Computed values

In experiments on CdIn2O4 (Fd-3m), the volume is 13.75 Å³/atom (diffraction).
Task: estimate the r2SCAN meta-GGA result for spinel CdIn2O4 (space group Fd-3m) (no spin).
Answer: cell volume per atom 13.9 A^3/atom

Task: estimate the r2SCAN meta-GGA result for orthorhombic YCo2In (space group Pmma) (non-spin-polarized).
Answer: cell volume per atom 17.4 A^3/atom

Q: What does r2SCAN meta-GGA give for trigonal Ca2YAs2 (space group P-3m1)?
A: The cell volume per atom is 31.7 A^3/atom.

Task: estimate the GGA-PBE result for orthorhombic CsRaInTe3 (space group Cmcm).
Answer: cell volume per atom 49.4 A^3/atom

Task: estimate the r2SCAN meta-GGA result for monoclinic IrSi3As3 (space group Cm).
Answer: cell volume per atom 18.6 A^3/atom

In the lab, V3O5 (C2/c) shows a volume of 10.17 Å³/atom (diffraction).
Task: estimate the r2SCAN+U result for triclinic V3O5 (space group P-1).
Answer: cell volume per atom 10.3 A^3/atom

Task: estimate the GGA-PBE result for cubic perovskite CsCaBr3.
Answer: cell volume per atom 38.4 A^3/atom

Experiment gives ZnF2 (P42/mnm) a volume of 11.56 Å³/atom (293 K, diffraction).
Task: estimate the GGA-PBE result for trigonal ZnF2 (space group P-3m1).
Answer: cell volume per atom 15.1 A^3/atom

Task: estimate the GGA-PBE result for Li4Ba3Sb4 (space group Immm).
Answer: cell volume per atom 29.0 A^3/atom

Task: estimate the GGA-PBE result for monoclinic CsSbP2S6 (space group P21).
Answer: cell volume per atom 29.9 A^3/atom

Q: What does r2SCAN meta-GGA give for cubic NbTc (space group Pm-3m)?
A: The cell volume per atom is 16.0 A^3/atom.

Experimentally, Cs2NaYBr6 (Fm-3m) has a volume of 36.12 Å³/atom (diffraction).
Task: estimate the r2SCAN+rVV10 result for elpasolite Cs2NaYBr6 (space group Fm-3m).
Answer: cell volume per atom 35.2 A^3/atom